DFT results

When Sb in P63/mmc, No. 194 is calculated with LDA, the average DOS within approximately ±0.4 eV of the Fermi level is 0.644 states/eV per atom.

When PdRb2Br4 in P4/mmm, No. 123 is calculated with GGA-PBEsol, the calculated direct band gap is 1.307 eV.

We ran WC on FeCo in Pm-3m, No. 221 and found that its E_form is -0.03 eV/atom.

We ran rVV10 on PbSn3SeS3 in Immm, No. 71 (remark: doubtful: it includes the strain energy of another functional's geometry) and found that its total-energy difference E − E(ordered P4/mmm) is -8.262 meV atom⁻¹.

We ran PBE+D3 on Ga2CaSe4 in I-4, No. 82 and found that its harmonic average of the effective mass of holes over crystal directions is 0.991 m_0.

We ran PET-OMat-S (machine-learned potential) on Al2Cu in P-3m1, No. 164 (on the lattice of NiAl2) and found that its lowest optical-branch frequency at the BZ center (negative for an imaginary mode) is 163.8 cm^-1.

We ran GGA-PBE on Tb6Zr3Cr4C in P63/mmc and found that its mean atomic volume is 22.3 Å³ per atom.

When NbTaO5 in P21/m, No. 11 (-3% biaxial strain in the (001) plane) is calculated with GGA-PBEsol, the effective mass of electrons is 0.40 m_0.

We ran GGA-PBEsol on MnAs in Fm-3m and found that its mean atomic volume is 16.2 Å³ per atom. Experimentally, MnAs (Pnma) has a volume of 16.73 Å³/atom (diffraction).

We ran PET-MAD-S 1.6 (machine-learned potential) on In5AuS8 in F-43m, No. 216 and found that its bulk elastic modulus is 73 GPa.

When In2ScYN4 in Pmmm, No. 47 is calculated with PET-MAD-S 1.6 (machine-learned potential), the mean atomic volume is 12.8 Å³ per atom.

We ran GGA-PBE on Tl3AsS3 in R3m (+4.5% shear strain between [0001] and [11-20]) and found that its harmonic average of the effective mass of holes over crystal directions is 0.377 m_0.

We ran GGA-PBE on MoHfN2 in P-6m2, No. 187 (-3% uniaxial strain along [1-100]) and found that its avg. transverse strain εT is 0.732 %.

When SnZnO3 in C2/m, No. 12 is calculated with rigid-ion Morse (force field), the Hill shear modulus is 76.44 GPa and the Hill-averaged Young's modulus is 194.7 GPa.

When Hf3TiC3N in R3m, No. 160 (+1% biaxial strain in the (0001) plane) is calculated with MACE-MPA-0 (machine-learned potential), the energy difference ΔE with respect to the unstrained lattice is 4.421 meV atom⁻¹ and the mean in-plane stress (negative in compression) is 5.910 GPa.

We ran GGA-PBE on a sheet of GaTe and found that its calculated direct band gap is 1.660 eV.

When NbTaCN in Pm, No. 6 is calculated with WC, the average DOS within approximately ±0.2 eV of the Fermi level is 0.581 states/eV per atom.

When MnGeO3 ilmenite (at 15 GPa) is calculated with LAK, the calculated direct band gap is 2.632 eV.

When TiCrN in P3m1 is calculated with GGA-PBEsol, the ρ0λ within the basal plane is 12.15 10⁻¹⁶ Ω m², the c-axis resistivity–mean free path product is 13.62 10⁻¹⁶ Ω m², the VRH Poisson's ratio is 0.256, the longitudinal sound speed in the polycrystalline material is 8.291 km s⁻¹, the transverse wave speed cT in a polycrystalline solid is 4.752 km s⁻¹ and the Debye temperature from elastic constants is 715.5 K.

When GeSi2O6 in C2 (+3% biaxial strain in the (001) plane) is calculated with PET-OMat-S (machine-learned potential), the energy difference ΔE with respect to the unstrained lattice is 6.287 meV atom⁻¹ and the mean in-plane stress (negative in compression) is 2.299 GPa.

When ScGe in Cmcm, No. 63 is calculated with GGA-PBEsol (remark: doubtful: it includes the strain energy of another functional's geometry), the E_form is -0.90 eV/atom.

When TaWCN in P3m1 is calculated with rev-vdW-DF2, the average DOS within approximately ±0.2 eV of the Fermi level is 0.300 states/eV per atom and the mean Fermi velocity ⟨vF⟩ is 2.912 10⁵ m/s.

We ran LDA on RuCoGeSi in Pmn21, No. 31 and found that its E_form is -0.43 eV/atom.

We ran SCAN on GeSi5N8 in Pm, No. 6 (+3% biaxial strain in the (001) plane, other dimensions held) and found that its calculated band-gap energy is 3.97 eV.

We ran rev-vdW-DF2 on ZrVSSe3 in P3m1, No. 156 and found that its net spin moment is 0.18 μ_B/atom.

We ran PET-OMat-S (machine-learned potential) on SnSrO3 in Imma, No. 74 (+0.8% uniaxial strain along [100]) and found that its energy difference ΔE with respect to the unstrained lattice is 0.563 meV atom⁻¹ and its axial stress under uniaxial loading (tensile positive) is 1.633 GPa.

When GaCr3 in Pm-3n, No. 223 is calculated with GGA-PBE, the mean atomic volume is 12.1 Å³ per atom. Measurements on it find a volume of 12.58 Å³/atom (diffraction).

When V2STe2 in P-6m2, No. 187 (spins alternating (0001) planes) is calculated with HSE, the maximum local spin moment is 1.333 μB.

We ran GGA-PBEsol on CuGeSeTe in P4/mmm and found that its average DOS within approximately ±0.2 eV of the Fermi level is 0.448 states/eV per atom, its mean Fermi velocity ⟨vF⟩ is 6.373 10⁵ m/s, its Hill shear modulus is 35.40 GPa, its Hill-averaged Young's modulus is 91.13 GPa, its c11 is 123.5 GPa and its c12 is 73.76 GPa.

We ran GGA-PBE on C54-TiSi2 (+1.5% uniaxial strain along [100], other dimensions held) and found that its average nearest-neighbor distance ⟨dNN⟩ is 2.555 Å, its distance from titanium to the closest atom in its first coordination shell is 2.570 Å and its longest Ti bond length in the first coordination shell is 2.788 Å.

We ran r²SCAN on V2NiBaO7 in Pmmn, No. 59 and found that its maximum local spin moment is 1.710 μB.

We ran LDA on TaVSe5 in Pm (+1% biaxial strain in the (001) plane) and found that its calculated band-gap energy is 0.24 eV.